Hf2ZrGeO8 (P2) by SCAN (remark: doubtful) => directional harmonic mean hole mass ⟨1/m_h*⟩⁻¹ 4.013 m_0
MnFe2Al (R-3m), +2% biaxial strain in the (11-20) plane, other dimensions held by LDA => ⟨d_NN⟩ 2.417 angstrom, minimum first-shell distance around Fe 2.416 angstrom, longest Fe–X distance (X = first-shell neighbor) 2.453 angstrom
vacancy-ordered double perovskite Rb2TeCl6 (Fm-3m), -3.6% biaxial strain in the (001) plane by PBE => directional harmonic mean hole mass ⟨1/m_h*⟩⁻¹ 1.750 m_0, ΔE vs. the undeformed cell 5.655 meV/atom, average in-plane stress (tensile positive) -0.767 GPa
LaBiSc2O6 (P4/mmm) by SevenNet-0 (machine-learned potential) (remark: without LO-TO splitting) => highest phonon wavenumber at q = 0 (without LO–TO splitting) 725 cm⁻¹
V2GeO4F2 (Pnma), +2% biaxial strain in the (100) plane by PET-OMat-S (machine-learned potential) => cell volume per atom 12 Å³/atom [experimental value: unstrained V2GeO4F2 (Pnma): volume 11.33 Å³/atom (diffraction)]
TiCo2Al (P4/mmm), -4.5% uniaxial strain along [001], other dimensions held by RPBE => theoretical energy gap 0.0 eV
Mg2ZnO3 (P-3m1), +0.5% biaxial strain in the (11-20) plane by PBEsol+D3 => theoretical lowest direct bandgap 3.079 eV
GeSc2Te4 (I-4m2), +0.8% biaxial strain in the (001) plane by PBEsol => ΔE vs. the undeformed cell 1.608 meV/atom, average in-plane stress (tensile positive) 1.125 GPa
K3W4O12 (Im-3m), at 4 GPa by r2SCAN => cell volume per atom 12 Å³/atom
ordered PbZr0.5Ti0.5O3 (P4/mmm) by r2SCAN+rVV10 => c33 326.6 GPa, c44 85.06 GPa
ordered Sn0.5Ge0.5O2 (Cmmm) by PBE => ΔE_f -1.6 eV/atom
Si7C3Ge4 (R3m), -1% biaxial strain in the (0001) plane by PET-OMat-S (machine-learned potential) => cell volume per atom 16 Å³/atom